{"compound": "ordered CuIn0.5Al0.5O2", "space_group": "P-3m1, trigonal", "method": "HSEsol", "calculated minimum vertical band gap [eV]": 3.280}
{"compound": "ordered In0.375Al0.625N", "space_group": "P3m1, trigonal", "method": "r²SCAN", "calculated minimum vertical band gap [eV]": 0.756}
{"compound": "rhombohedral perovskite potassium metaniobate", "method": "HSE06@PBE", "calculated minimum vertical band gap [eV]": 5.180}
{"compound": "Li7NbAs4 (lithium niobium arsenide)", "space_group": "C2/c, monoclinic", "method": "HSE06", "calculated minimum vertical band gap [eV]": 2.155}
{"compound": "indium monobromide", "system": "atomically thin sheet", "method": "HSE06@PBE", "calculated minimum vertical band gap [eV]": 3.092}
{"compound": "ordered Zr0.5Ti0.5O2", "space_group": "Cmmm, orthorhombic", "system": "under uniaxial strain of +1.5% in the [001] direction", "lab value": "unstrained Zr0.5Ti0.5O2 (alloy, Pbcn): band gap = 3.65 eV (diffuse reflectance at room temperature)", "method": "LDA", "calculated minimum vertical band gap [eV]": 2.281}
{"compound": "Sn2Zn3O5", "space_group": "Imm2", "method": "mBJ", "calculated minimum vertical band gap [eV]": 1.490}
{"compound": "ordered Mg2Sn0.5Si0.5O4", "space_group": "F-43m, cubic", "system": "-0.8% biaxial strain parallel to (001)", "method": "PBEsol", "calculated minimum vertical band gap [eV]": 3.179}